{"formula": "cubic diamond (carbon)", "lab value": "volume = 5.67 Å³/atom (diffraction)", "xc": "optB88-vdW", "volume [Å³/atom]": 5.8}
{"formula": "MnSi2", "sg": "Fm-3m", "xc": "GGA-PBE", "volume [Å³/atom]": 14.0}
{"formula": "GaAlAsSb", "sg": "Pmm2", "case": "-2.25% uniaxial strain along [100]", "xc": "PET-OMat-S+D3(BJ) (machine-learned potential)", "volume [Å³/atom]": 25.5}
{"formula": "orthorhombic NaAs", "sg": "P212121", "case": "under 3 GPa", "xc": "DFT-LDA", "volume [Å³/atom]": 21.0}
{"formula": "Al6SiGe", "sg": "P-6m2", "case": "-1.5% uniaxial strain along [1-100]", "xc": "GGA-PBE", "volume [Å³/atom]": 16.6}
{"formula": "trigonal InGaAlN3", "sg": "P3m1", "xc": "SevenNet-0 (machine-learned potential)", "volume [Å³/atom]": 12.8}
{"formula": "PtNiRuSi6", "sg": "Imm2", "xc": "GGA-PBEsol", "volume [Å³/atom]": 14.5}
{"formula": "tetragonal Cd2LaTaN4", "sg": "I-4m2", "case": "under 6 GPa", "xc": "GGA-PBE", "volume [Å³/atom]": 13.9}
{"formula": "cubic ordered BaZr0.5Ti0.5O3", "sg": "Fm-3m", "case": "under 5 GPa", "xc": "PET-MAD-S 1.6 (machine-learned potential)", "volume [Å³/atom]": 13.3}
{"formula": "monoclinic GeSi2N4", "sg": "Pm", "case": "[100] axis strained uniaxially by -1.6%", "xc": "PET-MAD-S 1.6 (machine-learned potential)", "volume [Å³/atom]": 10.9}
{"formula": "orthorhombic ordered Hf0.5Zr0.5Si2", "sg": "F222", "xc": "PET-OMat-S (machine-learned potential)", "volume [Å³/atom]": 16.5}
{"formula": "monoclinic Ni2PI", "sg": "Cm", "case": "(001) in-plane biaxial strain of +2.4%", "xc": "PET-MAD-S 1.6 (machine-learned potential)", "volume [Å³/atom]": 18.1}
{"formula": "D022 VPd3", "sg": "I4/mmm", "case": "(001) in-plane biaxial strain of +1.2%", "lab value": "unstrained VPd3 (I4/mmm): volume = 14.34 Å³/atom (diffraction)", "xc": "MEAM (force field)", "volume [Å³/atom]": 14.6}
{"formula": "hexagonal YSeH", "sg": "P-6m2", "case": "[11-20] axis strained uniaxially by +1.2%", "xc": "r2SCAN+rVV10", "volume [Å³/atom]": 16.6}
{"formula": "rhombohedral ordered Sn1.5Ge1.5N4", "sg": "R-3m", "xc": "MACE-MPA-0 (machine-learned potential)", "volume [Å³/atom]": 11.8}
{"formula": "orthorhombic FePtNi2", "sg": "Pmmm", "case": "(001) in-plane biaxial strain of +0.8%", "xc": "EAM (force field)", "volume [Å³/atom]": 11.6}
{"formula": "BiRu2AsO6", "sg": "R3", "xc": "MACE-MPA-0 (machine-learned potential)", "volume [Å³/atom]": 12.8}
{"formula": "monoclinic In3Se2S", "sg": "Cm", "case": "(001) in-plane biaxial strain of +3%", "xc": "SevenNet-0+D3(BJ) (machine-learned potential)", "volume [Å³/atom]": 29.6}
{"formula": "orthorhombic InBPSb", "sg": "Pmm2", "xc": "GGA-PBEsol", "volume [Å³/atom]": 21.2}
{"formula": "orthorhombic SrPbIr2O6", "sg": "Pmn21", "xc": "SevenNet-l3i5 (machine-learned potential)", "volume [Å³/atom]": 12.8}
{"formula": "MnAl", "sg": "P4/mmm", "xc": "GGA-PBE", "volume [Å³/atom]": 13.2}
{"formula": "orthorhombic silicon(IV) oxide (SiO2)", "sg": "Pccn", "lab value": "SiO2 (P3121): volume = 12.62 Å³/atom (diffraction)", "xc": "GGA-PBEsol", "volume [Å³/atom]": 14.0}
{"formula": "tetragonal VMo4Si10", "sg": "I4/mmm", "case": "under 5 GPa", "xc": "PET-OMAD-S (machine-learned potential)", "volume [Å³/atom]": 12.8}
{"formula": "monoclinic Bi2FeAlO6", "sg": "C2/m", "xc": "AM05", "volume [Å³/atom]": 11.0}